First-principles data

Pm-3m RuAl(100) on F-43m CdS(100), fit 2 by r2SCAN+rVV10 → shortest interatomic distance across the interface 2.29 Å, interfacial dipole energy -1.70 eV
CaLuThB3N6 (P-1), wavelength: 589 by HSE06 with independent particles, at 589 nm → n at 589 nm (HSE06, for ħω < direct E_g) 2.34, birefringence Δn at 589 nm from the HSE06 band structure (for a photon energy below the direct gap) 0.137
baddeleyite-structured HfO2(001) with a Ni(001) overlayer by r2SCAN+rVV10 with HSE06 band edges → Schottky barrier to the conduction band 1.87 eV [measured: Ni on HfO2: Schottky barrier for electrons 3.4 eV (ALD film on (100) Si, internal photoemission)]
KF(100)/LaBO3(100), lattice match 2 by r2SCAN+rVV10 with HSE06 band edges → valence band step from LaBO3 to KF -2.63 eV, conduction band step from LaBO3 to KF -0.962 eV
MoS2 on PtSTe by HSE06 with r2SCAN's spin-orbit shift → calculated bandgap of PtSTe 1.23 eV, calculated bandgap of MoS2 2.07 eV
V/ZnS(110) contact by r2SCAN with HSE06 band edges (remark: this method failed a lab check: a barrier's change between two contacts on one III–V crystal; this method failed a lab check: a barrier's change between two nitrides or other such compounds on Si or Ge) → Schottky barrier to the conduction band 0.887 eV, Schottky barrier to the valence band 2.47 eV
SrWO4(101)/WS2(0001) by r2SCAN+rVV10 → work of separation (WoS) 0.318 J/m², shortest interatomic distance across the interface 2.84 Å, interfacial dipole energy -0.122 eV
TiRu(110)/MgO(100) interface by r2SCAN+rVV10 with HSE06 band edges (remark: this method failed a lab check: a barrier's change between two metals on one substrate) → Schottky barrier to the conduction band 2.93 eV, Schottky barrier to the valence band 3.77 eV
1L-Bi2Se3/1L-Sb2Te3 by HSE06 with r2SCAN's spin-orbit shift (remark: unreliable, as it has next to no gap) → calculated bandgap of Sb2Te3 0.718 eV, calculated bandgap of Bi2Se3 0.915 eV
BaF2(111)/Xe(111) by r2SCAN+rVV10 → work of separation (WoS) 0.176 J/m², shortest interatomic distance across the interface 3.69 Å, interfacial dipole energy 0.198 eV
B2 HfCo by r2SCAN meta-GGA → E_form -0.41 eV/atom [measured: formation enthalpy -95 kJ/mol, or -0.4923 eV/atom (experimental value quoted from Guo and Kleppa)]
SnO2(100) with an Ir(111) overlayer by r2SCAN+rVV10 → vertical distance across the interface 1.83 Å